When VO (R-3m) is calculated with SOGGA, the N(E) within ~0.2 eV of EF is 0.682 states/eV per atom and the avg. Fermi velocity vF is 4.710 10⁵ m/s.
We ran LAK on ordered Hf0.75Zr0.25Ge (Cm, No. 8) (remark: doubtful: it includes the strain energy of another functional's geometry) and found that its formation enthalpy is -0.6 eV/atom.
When ZrSnO4 (P21/c) is calculated with DFT-PBEsol (remark: doubtful: two programs disagree under PBEsol), the direction-averaged lattice contribution to the thermal conductivity at 300 K is 15.53 W/(m K) and the average lattice thermal conductivity of the isotopically pure crystal at 300 K is 15.81 W/(m K).
When cesium indium tungsten oxide (CsInW2O8) (P-3m1, No. 164) is calculated with DFT-HSE06, the calculated smallest valence-to-conduction band gap at the same k-point is 6.401 eV.
We ran PET-OMAD-S (machine-learned potential) on the V-Mo compound VMo (Fd-3m, No. 227) (remark: without LO-TO splitting) and found that its highest phonon wavenumber at q = 0 (without LO–TO splitting) is 300 cm^-1.
Experimentally, GaN (F-43m) at ambient pressure has a highest zone-centre phonon of 552 cm⁻¹. When zinc-blende GaN (at 8 GPa) is calculated with DFT-PBEsol (remark: without LO-TO splitting), the highest phonon wavenumber at q = 0 (without LO–TO splitting) is 565 cm^-1.
We ran DFT-r2SCAN on Sc2NbB6 (P6/mmm) and found that its mean atomic volume is 10 Å3/atom.
We ran DD-PBE0 on ordered Ga0.25Al0.75As0.75Sb0.25 (R3m, No. 160) and found that its calculated VBM–CBM gap is 1.1 eV.
We ran MACE-MPA-0 (machine-learned potential) on Cd2GeSe4 (I-42m) and found that its G_VRH is 11.63 GPa, its Young's modulus E in the Hill approximation is 30.22 GPa, its c11 is 34.62 GPa, its c12 is 15.74 GPa, its c13 is 22.61 GPa and its c33 is 37.05 GPa.
When the Pd-In compound PdIn2 (Fm-3m, No. 225) is calculated with LAK, the formation enthalpy is -0.4 eV/atom.
When rubidium lithium aluminum fluoride (Rb2LiAlF6) (P-3m1, No. 164) (-3% biaxial strain in the (11-20) plane) is calculated with DFT-r2SCAN, the calculated smallest valence-to-conduction band gap at the same k-point is 8.423 eV.
We ran DFT-r2SCAN on molybdenum sulfide (MoS3) (Imma, No. 74) (-2% biaxial strain in the (001) plane) and found that its N(E) within ~0.2 eV of EF is 0.707 states/eV per atom, its E_strain is 8.693 meV per atom and its average of the two in-plane principal stresses (tension taken as positive) is -3.430 GPa.
When YSF (Pnma, No. 62) (on the lattice of LaSF) is calculated with DFT-HSE06, the calculated smallest valence-to-conduction band gap at the same k-point is 4.083 eV.
We ran r2SCAN+D3(BJ) on Ge2AsPSe2 (P-1, No. 2) and found that its orientationally averaged effective hole mass (harmonic average) is 0.530 m_e, its highest Γ-point phonon frequency of the simulation cell is 351.1 cm^-1 and its mixing enthalpy with respect to C2/m GeAsSe and C2/m GePSe is 3.861 meV per atom.
When ordered Ga0.25Al0.75P0.75Sb0.25 (Cm, No. 8) (-3% uniaxial strain along [010]) is calculated with DFT-PBEsol (remark: doubtful: differences from other cells or methods may come from unequal k-meshes, smearings or other settings; without LO-TO splitting), the highest phonon wavenumber at q = 0 (without LO–TO splitting) is 424 cm^-1.
When K5NaO2Po (P4/mmm) is calculated with DFT-r2SCAN (remark: doubtful), the one-third of the trace of the high-frequency dielectric tensor is 3.514 and the isotropically averaged refractive index n(λ → ∞) is 1.875.